PBE run on BaCeTi2O6 (P4/mmm) finished: largest atomic moment = 1.01 μB, magnetisation = 0.10 T, size of the spin polarisation at Fermi level = 68 %, lead of parallel spins over the best other order = 0.0 meV per magnetic atom
r2SCAN+U+rVV10 run on CoI2 (I-42d) finished: largest atomic moment = 2.57 μB, magnetisation = 0.00 T, lead of parallel spins over the best other order = -33 meV per magnetic atom
PBE+U run on Fe2GeO5 (I41/amd) finished: largest atomic moment = 3.92 μB, magnetisation = 0.00 T, lead of parallel spins over the best other order = -80 meV per magnetic atom
r2SCAN+U run on TlCrF4 (P4/mbm) finished: largest atomic moment = 2.37 μB, magnetisation = 0.00 T, lead of parallel spins over the best other order = -10 meV per magnetic atom
r2SCAN run on Na2NiS2 (Ibam) finished: largest atomic moment = 1.25 μB, magnetisation = 0.00 T, lead of parallel spins over the best other order = -48 meV per magnetic atom
r2SCAN+rVV10 run on LiO2 (I4/mmm) (remark: the magnetic order is undecided) finished: largest atomic moment = 0.36 μB, magnetisation = 0.40 T, size of the spin polarisation at Fermi level = 100 %, lead of parallel spins over the best other order = 0.3 meV per magnetic atom
r2SCAN run on CsFe2O4 (I-4) finished: largest atomic moment = 3.45 μB, magnetisation = 0.09 T, size of the spin polarisation at Fermi level = 100 %, lead of parallel spins over the best other order = -291 meV per magnetic atom
PBE run on CsCl-type GdZn finished: largest atomic moment = 7.14 μB, magnetisation = 1.86 T, size of the spin polarisation at Fermi level = 15 %, lead of parallel spins over the best other order = 28.6 meV per magnetic atom; vs experiment: saturation moment per atom 3.75 μB (printed per Gd atom)
r2SCAN run on CsMnBr3 (P63/mmc) finished: largest atomic moment = 4.48 μB, magnetisation = 0.00 T, lead of parallel spins over the best other order = -32 meV per magnetic atom; vs experiment: ordered moment 3.3 μB (for Mn, neutron diffraction)
r2SCAN+rVV10 run on LiNbVF6 (P42nm) finished: largest atomic moment = 1.88 μB, magnetisation = 0.00 T, lead of parallel spins over the best other order = -75 meV per magnetic atom
PBE run on HgNiMn2O6 (R-3) finished: largest atomic moment = 2.33 μB, magnetisation = 0.00 T, lead of parallel spins over the best other order = -118 meV per magnetic atom
PBE run on CrIrO4 (P-421m) finished: largest atomic moment = 1.75 μB, magnetisation = 0.00 T, size of the spin polarisation at Fermi level = 0.0 %, lead of parallel spins over the best other order = -20 meV per magnetic atom
HSE06 run on CoPt3O6 (Cmmm) finished: largest atomic moment = 2.68 μB, magnetisation = 0.00 T, lead of parallel spins over the best other order = 0.0 meV per magnetic atom
r2SCAN run on Ca8N5 (F-43m) finished: largest atomic moment = 0.15 μB, magnetisation = 0.04 T, lead of parallel spins over the best other order = 243 meV per magnetic atom
r2SCAN+rVV10 run on perovskite RbMnF3 (Pm-3m) finished: largest atomic moment = 4.20 μB, magnetisation = 0.00 T, lead of parallel spins over the best other order = -49 meV per magnetic atom
r2SCAN+U run on CaTi2O4 (Cmcm) finished: largest atomic moment = 0.64 μB, magnetisation = 0.00 T, lead of parallel spins over the best other order = -112 meV per magnetic atom